Simulation summary

In the lab, unstrained Y2Si2O7 (C2/m) shows a volume of 12.92 Å³/atom (280 K, diffraction).
Task: estimate the PET-OMat-S (machine-learned potential) result for beta-YDS (C2/m, #12) (-0.75% biaxial strain in the (100) plane).
Answer: volume 13.2 Å³/atom

Measurements on Fe3Ge (P63/mmc) find a volume of 12.21 Å³/atom (diffraction).
Q: What does BLYP give for L12 Fe3Ge?
A: The volume is 12.9 Å³/atom.

Q: What does SevenNet-l3i5 (machine-learned potential) give for orthorhombic O4SnZr (Cmmm, #65)?
A: The volume is 13.0 Å³/atom.

Task: estimate the PBE result for rhombohedral MoRh3Zr2 (R-3m, #166) (-3% biaxial strain in the (0001) plane).
Answer: volume 16.4 Å³/atom

Task: estimate the PET-MAD-S 1.6 (machine-learned potential) result for rhombohedral AlGa2InSe6 (R3, #146) (+1.6% biaxial strain in the (0001) plane).
Answer: volume 22.7 Å³/atom

In the lab, unstrained LiF (Fm-3m) shows a volume of 8.17 Å³/atom (diffraction).
Q: What does PBE give for lithium fluoride (+1% uniaxial strain along [001])?
A: The volume is 8.4 Å³/atom.

Q: What does PBE give for orthorhombic Ca2O6SnTi (Amm2, #38)?
A: The volume is 13.9 Å³/atom.

Q: What does BLYP give for tetragonal HfN5Nb2Zr2 (I4mm, #107)?
A: The volume is 12.0 Å³/atom.

As measured, ZrN (Fm-3m) has a volume of 11.99 Å³/atom (diffraction).
Task: estimate the PET-OMat-S (machine-learned potential) result for hexagonal zirconium mononitride (P63/mmc, #194).
Answer: volume 12.1 Å³/atom

Q: What does PBE+D3(BJ) give for In2AlGaSSe3 (P3m1)?
A: The volume is 26.0 Å³/atom.

As measured, ZrSiSe (P4/nmm) has a volume of 18.30 Å³/atom (diffraction).
Task: estimate the PET-MAD-S 1.6+D3(BJ) (machine-learned potential) result for tetragonal zirconium silicon selenide (P4/nmm, #129).
Answer: volume 18.4 Å³/atom

When HfZn2 (Fd-3m) is measured, the volume is 16.34 Å³/atom (diffraction).
Q: What does PBEsol give for C15 HfZn2?
A: The volume is 15.8 Å³/atom.